Calculated properties

Crystal & Symmetry & Functional & Mean atomic volume [Å^3/atom] & expt. \\
\hline
LiCoN & Pnma & r2SCAN & 9 & - \\
SrCaSiO4 & Pnma & r2SCAN & 13 & SrCaSiO4 (Pna21): volume 13.21 Å³/atom (diffraction) \\
Na4TeO5 & I4 & r2SCAN+rVV10 & 12 & Na4TeO5 (P-1): volume 11.88 Å³/atom (diffraction) \\
SrCoN & Cmcm & r2SCAN & 19 & - \\